When a substitutional Fe impurity at the Mn site in tetragonal CaMnSi (P4/nmm, #129) (12.5% Fe-doped) is calculated with PBE, the density of states within about 0.4 eV of the Fermi level is 0.697 states/eV per atom, the spin polarisation near the Fermi level is -18.31 %, the net spin moment of the cell is 14.98 μB and the largest spin moment on one atom is 2.160 μB. We ran r2SCAN on a sheet of Hf₂S₃Se₅V₂ (remark: doubtful: it includes the strain energy of another functional's geometry) and found that its formation energy is -1.23 eV/atom. We ran PBE on a substitutional B impurity at the C site (next to 6 Ta) in trigonal C₃Ta₂Zr (P-3m1, #164) (8.33% B-doped) and found that its lattice constant a is 3.220 Å, its lattice constant c is 7.900 Å, its mean distance from the doped site to its 6 nearest neighbours is 2.271 Å and its change in volume per atom is 0.681 %. We ran r2SCAN on a neutral O monovacancy (site 1 of 4) in orthorhombic CdMg₂O₄Zn (Pmm2, #25) (32-site supercell, all Δμ = 0 relative to the elemental phases) and found that its formation energy is 5.08 eV. When a neutral Re monovacancy in cubic rhenium trioxide (Pm-3m, #221) (32-atom supercell) is calculated with r2SCAN, the density of states within about 0.4 eV of the Fermi level is 0.365 states/eV per atom. When a substitutional O impurity at the N site (next to 3 Mo and 3 W) in hexagonal Mo₃N₄W (P-6m2, #187) (1-in-16 replacement) is calculated with PBE, the density of states within about 0.4 eV of the Fermi level is 0.422 states/eV per atom. When β′-AgZn is calculated with PET-OMat-S (machine-learned potential), the volume is 16.1 Å³/atom. In the lab, AgZn (Pm-3m) shows a volume of 15.72 Å³/atom (diffraction). We ran PBEsol on a substitutional Bi impurity at the Ge site (site 3 of 9) in trigonal Ge₃Si (P3m1, #156) (1-in-36 replacement) and found that its lattice constant a is 3.980 Å, its lattice constant c is 19.59 Å, its mean distance from the doped site to its 4 nearest neighbours is 2.688 Å and its change in volume per atom is 1.853 %. We ran LDA on the (1 1 0) face of galena (lead sulfide) (10.4-Å-thick slab) (remark: doubtful: it includes the strain energy of another functional's geometry) and found that its surface energy is 0.65 J/m2. When orthorhombic AlAsIn₃P₃ (Aem2, #39) is calculated with HSE06@PBE, the calculated band gap is 1.64 eV. When Pt4SeS7 (P3m1) is calculated with PBE+D3(BJ) (remark: doubtful: it relaxed to a cell whose proportions differ from the given one's by over 8%), the shear modulus (Hill average) is 47.31 GPa, the Young's modulus (Hill average) is 113.2 GPa, the elastic constant C11 is 222.7 GPa, the elastic constant C12 is 65.61 GPa, the elastic constant C13 is 33.57 GPa and the elastic constant C33 is 41.14 GPa. We ran r2SCAN on the (1 1 0) face of zinc-blende aluminum arsenide (10.0-Å-thick slab) (remark: doubtful: it includes the strain energy of another functional's geometry) and found that its surface energy is 0.87 J/m2. We ran PBEsol on Li2H4O2BrCl (P21/m) and found that its formation energy is -1.40 eV/atom. We ran PBE on a substitutional Ga impurity at the Ge site (3-fold site) in trigonal Ge₂SeSnTe₂ (P3m1, #156) (1-in-8 replacement) and found that its substitution energy is -0.11 eV. We ran PBE on the (10-10) surface of layered hexagonal AlN (P63/mmc) (11.4 Å film) and found that its electron affinity is 2.72 eV. As measured, AlN (phase not stated) has an electron affinity of 1.9 eV (clean surface, approximate). We ran WC on a sheet of 2H-tantalum disulfide (3 ML) and found that its density of states within about 0.2 eV of the Fermi level is 0.747 states/eV per atom.